First-principles data

formula  space group  case  functional  remark  result  measured
AuSn2Bi  R-3m, No. 166  (11-20) surface, 6.4 Å thin film  DFT (PBEsol)  -  surface energy γ 0.6 J/m^2  -
TaW7  P-4m2, No. 115  neutral interstitial hydrogen atom (H_i), 32-atom host supercell, W-rich regime  DFT (PBEsol)  -  E_form 0.1 eV  -
HfCo6Ga5  Cmmm, No. 65  (010) surface, 12.2 Å thin film  DFT (PBEsol)  -  E_vac − EF 5.0 eV  -
MoPt2-type WPt2  -  indium-for-platinum substitution (In_Pt), In doping level: 25%  SCAN+rVV10  -  density of states within about 0.4 eV of the Fermi energy 0.570 states/eV per atom  -
Sr3CaS4  P4/mmm, No. 123  -  AM05  doubtful  effective mass of electrons 0.40 mₑ  -
Mg2ZnO3  Cmmm, No. 65  (010) surface, 6.4 Å thin film  rigid-ion Morse (force field)  -  surface energy γ 1.1 J/m^2  -
HfRu2FeC  P4/mmm, No. 123  neutral interstitial nitrogen atom (N_i), periodic cell with 30 atoms  AM05  -  density of states within about 0.4 eV of the Fermi energy 0.562 states/eV per atom  -
Pb4SnSe2Te3  Imm2, No. 44  (100) surface, 8.9 Å thin film  SOGGA  -  CBM depth below vacuum 3.8 eV  -
CaPdBN  P4/nmm  S substituting for N, 1 in 8  DFT (PBEsol)  -  calculated energy gap between occupied and unoccupied states 0.000 eV  -
SrCu2In5  C2/m  (001) surface, 4.0 Å film  HSE06 hybrid DFT  -  calculated band gap 0.0 eV  -
Pt2Si  P-62m  -  DFT (PBEsol)  -  cell length a 6.489 angstrom; c-axis lattice parameter 3.545 angstrom  a = 6.54, c = 3.606 Å (β, Fe2P type)
TiIrSi  Pnma, No. 62  -  HISS  doubtful: the average over energy may be far from the value at the Fermi level itself, and can even change the other way  density of states within about 0.4 eV of the Fermi energy 0.475 states/eV per atom  -
Ba2Nb2O7  C2/m, No. 12  -  MACE-MPA-0 (machine-learned potential)  -  bulk modulus K 48 GPa  -
CaSn2S5  P-1, No. 2  (110) surface, 7.7 Å thin film  vdW-DF  -  CBM depth below vacuum 5.4 eV  -
shandite-type Pd3Pb2Se2  -  tin-for-lead substitution (Sn_Pb) (6-fold site), on 1 of 8 sublattice sites  TM  -  density of states within about 0.4 eV of the Fermi energy 0.385 states/eV per atom  -
ZrW2O8  P-3m1, No. 164  -  PET-OMat-S+D3(BJ) (machine-learned potential)  -  volume per atom 17 Å^3/atom  ZrW2O8 (P213): volume = 17.44 Å³/atom (diffraction)
MgNi4P2  R-3m  (10-11) surface, 9.7 Å film  SOGGA  -  E_vac − EF 4.5 eV  -
Hf3RhPd2Al3  P-62m, No. 189  (10-10) surface, 6.2 Å thin film  mBEEF  -  density of states within about 0.2 eV of the Fermi energy 0.943 states/eV per atom  -
GeP  R-3m  -  rev-vdW-DF2  -  density of states within about 0.4 eV of the Fermi energy 0.080 states/eV per atom  -
tetragonal Pt3Al  P4/mbm, No. 127  tungsten-for-platinum substitution (W_Pt) (site 3 of 3), on 1 of 24 sublattice sites  r2SCAN meta-GGA  doubtful: the cells may differ in a second way, such as a distortion that only some of them made, so their differences needn't come from the stated change  density of states within about 0.4 eV of the Fermi energy 0.486 states/eV per atom  -
orthorhombic Ba2SiO4  Pnma, No. 62  calcium-for-barium substitution (Ca_Ba) (7-fold site), on 1 of 8 sublattice sites  HSE06 hybrid DFT  -  calculated largest energy gap near the Fermi level 6.421 eV; calculated energy gap between occupied and unoccupied states 6.421 eV  -
Ba3TaSn2O9  P4/mmm, No. 123  neutral interstitial barium (Ba_i), periodic cell with 30 atoms  r2SCAN+D3(BJ)  -  density of states within about 0.4 eV of the Fermi energy 0.209 states/eV per atom  -
Rh6Ni5  P-1, No. 2  -  HSE06 hybrid DFT  -  calculated band gap 0.0 eV  -
MgScPt  -  thin (001)-oriented layer, film thickness ~8 Å, plane indexed on the ordered lattice  HSE06 hybrid DFT  -  calculated band gap 0.0 eV  -
MgCdSSe  P4/mmm  (110) surface, 10.9 Å film  PBEsol+D3(BJ)  -  CBM depth below vacuum 5.0 eV  -
wurtzite InN  P63mc  Mo substituting for In, 1 in 18  r2SCAN meta-GGA  doubtful: the moment doesn't fit the electron count, so bands are partly filled on this k-mesh  total spin magnetic moment of the cell 2.038 μB; maximum site-projected spin moment 1.494 μB  -
La6Co2Pd  P-31m  -  HSE06 hybrid DFT  -  density of states within about 0.2 eV of the Fermi energy 0.756 states/eV per atom  -
K4Si2As3P  Cm, No. 8  -  r2SCAN meta-GGA  -  bulk modulus K 24 GPa  -
Li9NS3  Pm-3m, No. 221  neutral interstitial helium atom (He_i), periodic cell with 52 atoms  r2SCAN meta-GGA  -  maximum host-atom displacement 0.040 angstrom  -
Lu4Rh7Ge6  Im-3m, No. 229  neutral interstitial rhodium (Rh_i), periodic cell with 34 atoms  HSE06 hybrid DFT  -  density of states within about 0.4 eV of the Fermi energy 0.329 states/eV per atom  -
TiPtPdAu  I-4m2, No. 119  (100) surface, 7.9 Å thin film  mBEEF  doubtful: it includes the strain energy of another functional's geometry  surface energy γ 2.0 J/m^2  -
CrAsS4  C2/m, No. 12  -  rVV10  -  bulk modulus K 35 GPa  -